DFT results

With vdW-DF-C09, we obtain for HgO (P3221) (-1.5% (10-10) biaxial strain) an energy relative to the unstrained cell of 1.943 meV/atom and a mean in-plane stress, positive in tension of -1.412 GPa.
With DFT-HSE06, we obtain for hexagonal WC (P-6m2) (-1.5% uniaxial strain along [11-20]) a volume of 10 Å³ per atom. As measured, unstrained WC (P-6m2) has a volume of 10.38 Å³/atom (diffraction).
Calculations on In2SnGeTe4 (P2/m) with DFT-PBEsol yield a formation energy of -0.2 eV per atom.
With DFT-r2SCAN, we obtain for MnNi2InN (P4/mmm) a density of states within about 0.2 eV of the Fermi level of 0.417 states/eV per atom, a spin polarisation near the Fermi level of -38.19 % and a largest spin moment on one atom of 3.361 μB.
Calculations on YCoGe (P63/mmc) with DFT-PBEsol yield a formation energy of -0.6 eV per atom.
With SG4, we obtain for NiRh2Cu5 (Pmmm) a density of states within about 0.2 eV of the Fermi level of 1.112 states/eV per atom.
With DFT-HSE06, we obtain for CuZrP2 (P4/nmm) (at p = 3 GPa) a volume of 15 Å³ per atom.
With HSE06+D3, we obtain for NO2 (P-1) (at p = 1.5 GPa) a longest distance from O to its first shell of neighbours of 1.189 Å and a change in volume of -10.54 %.
Calculations on Y3ScGa2Se6 (Cm) (+0.8% (100) biaxial strain) with DFT-PBEsol yield a volume of 23 Å³ per atom.
With DFT-PBEsol, we obtain for ZrNbZn6 (Cmmm) (Cmmm configuration) a theoretical band gap of 0.0 eV.
With AM05, we obtain for RbNa2Au3BiP (R3m) a hole mass (harmonic mean over directions) of 0.216 m_e.
With DFT-r2SCAN, we obtain for RuZn2Cu4 (R3m) a density of 9.204 g/cm³, a mean distance to the nearest neighbour of 2.555 Å, a lattice constant a of 2.617 Å, a lattice constant c of 44.36 Å and a mean distance from the Ru site to its 12 nearest neighbours of 2.629 Å.
With DFT (LDA), we obtain for C6Cl4Se6Ru2 (C2/m) (at p = 2 GPa) a hole mass (harmonic mean over directions) of 1.246 m_e.
Calculations on C6H5BrN2 (P-1) with r2SCAN+D4 yield a formation energy of -0.1 eV per atom.
Calculations on PtZr3S6Se2 (R-3m) with vdW-DF2 yield a lowest optical phonon at the zone centre (negative if imaginary) of -82.42 cm⁻¹.
With DFT-HSE06, we obtain for Ti3Ru3C4 (P3m1) a volume of 12 Å³ per atom.
With BEEF-vdW, we obtain for Ti3Te4 (C2/m) (at the lattice parameters of Ga3Te4) a theoretical band gap of 0.0 eV.
Calculations on Zn2SnSiAs4 (I-42m) with PET-MAD-S 1.6 (machine-learned potential) yield a lowest optical phonon at the zone centre (negative if imaginary) of 72.89 cm⁻¹.
Calculations on AlAsSe (P21/m) with r2SCAN+D3(BJ) yield a formation energy of -0.6 eV per atom.
With PBEsol+D3, we obtain for Sr2Zn3Ga4Si (P-4m2) (+1.6% (001) biaxial strain) a theoretical band gap of 0.0 eV.
Calculations on CoPd (Pmma) (at 20 GPa) with r2SCAN-L yield a net magnetic moment of 1.1 μB per atom. In the lab, CoPd (phase not stated) at ambient pressure shows a saturation moment per atom of 1.16 μB.
With DFT-HSE06, we obtain for Ta7W (R-3m) a density of states within about 0.2 eV of the Fermi level of 0.862 states/eV per atom.
With DD-RSH-CAM, we obtain for Cs2MgBr2Cl2 (I4/mmm) a theoretical band gap of 7.3 eV.
Calculations on VZnCd2Al3 (C2/m) with SevenNet-l3i5 (machine-learned potential) yield a bulk modulus of 99 GPa.
Calculations on Ti4Pt5Pd (P4/mmm) with DFT-HSE06 yield a density of states within about 0.2 eV of the Fermi level of 0.763 states/eV per atom.
Calculations on Hf3Ti3Ru4Ir2 (P4/mmm) with r2SCAN+rVV10 yield a density of states within about 0.4 eV of the Fermi level of 0.656 states/eV per atom.
With DFT (LDA), we obtain for Ge2HfZrO6 (Pm) (remark: doubtful: it includes the strain energy of another functional's geometry) a formation energy of -2.8 eV per atom.
Calculations on Ba2UMnO6 (Fm-3m) with DFT-PBEsol yield a net magnetic moment of 0.5 μB per atom.
With PET-OMat-S (machine-learned potential), we obtain for La2Co17 (R-3m) a shear modulus (Hill average) of 56.72 GPa, a Young's modulus (Hill average) of 147.6 GPa, an elastic constant C11 of 204.8 GPa, an elastic constant C12 of 98.70 GPa, an elastic constant C13 of 75.50 GPa and an elastic constant C33 of 205.3 GPa.
With vdW-DF-C09, we obtain for TaPtSe2Te2 (P-3m1) a volume of 24 Å³ per atom.
Calculations on rock salt NpS (+0.8% (001) biaxial strain) with DFT-HSE06 (remark: doubtful: the cells may be in different spin or electronic states, so their differences needn't come from the stated change) yield a density of states within about 0.2 eV of the Fermi level of 0.897 states/eV per atom, a spin polarisation near the Fermi level of 65.28 %, a largest spin moment on one atom of 3.745 μB, an energy relative to the unstrained cell of -38.67 meV/atom and a mean in-plane stress, positive in tension of 0.436 GPa. As measured, unstrained NpS (NaCl type, Fm-3m) has an ordered moment of 0.9 μB (for Np).
Calculations on HfZr7C4As (R3m) with MACE-MPA-0 (machine-learned potential) (remark: without LO-TO splitting) yield a highest zone-center phonon frequency of 491 cm⁻¹.